Calculated properties

r2SCAN meta-GGA predicts that BaMgAsF (P4/nmm, no. 129) has a cell volume per atom of 23.2 Å^3/atom.
r2SCAN+rVV10 gives VP4 (C2/c, no. 15) a cell volume per atom of 16.4 Å^3/atom.
DFT (PBE) gives L12 Fe3Al a cell volume per atom of 12.2 Å^3/atom.
r2SCANh gives LiBO2 (R-3m, no. 166) a cell volume per atom of 10.2 Å^3/atom. When LiBO2 (P21/c) is measured, the volume is 9.26 Å³/atom (diffraction).
r2SCAN meta-GGA predicts that K2TlAgF6 (Fm-3m, no. 225) has a cell volume per atom of 18.1 Å^3/atom.
r2SCAN+U gives CsFeZrF7 (Cmcm, no. 63) a cell volume per atom of 15.5 Å^3/atom.
r2SCAN meta-GGA predicts that PtCd2Zn2 (Pn-3m, no. 224) has a cell volume per atom of 21.6 Å^3/atom.
DFT (PBE) gives Ho3Al2 (P42/mnm, no. 136) a cell volume per atom of 25.4 Å^3/atom.
HSE06 hybrid DFT gives LuBiGeWO8 (I-4) a cell volume per atom of 12.2 Å^3/atom.
r2SCANh predicts that LaScS3 (Pnma, no. 62) has a cell volume per atom of 21.6 Å^3/atom.
r2SCAN+rVV10 gives Sn3Ge2Br8 (P-3m1, no. 164) a cell volume per atom of 32.6 Å^3/atom.
r2SCAN meta-GGA gives Ti2V4H13 (Amm2, no. 38) a cell volume per atom of 6.4 Å^3/atom.
r2SCAN meta-GGA gives Fe2SnS4 (I4, no. 79) a cell volume per atom of 22.7 Å^3/atom.
r2SCAN meta-GGA gives Rh2O3(II) a cell volume per atom of 10.2 Å^3/atom.
r2SCAN+rVV10 gives CaGa2Te4 (I-4, no. 82) a cell volume per atom of 32.8 Å^3/atom.
DFT (PBE) predicts that MoS2 (P-3m1, no. 164) has a cell volume per atom of 20.6 Å^3/atom. Experimentally, MoS2 (R3m) has a volume of 17.73 Å³/atom (diffraction).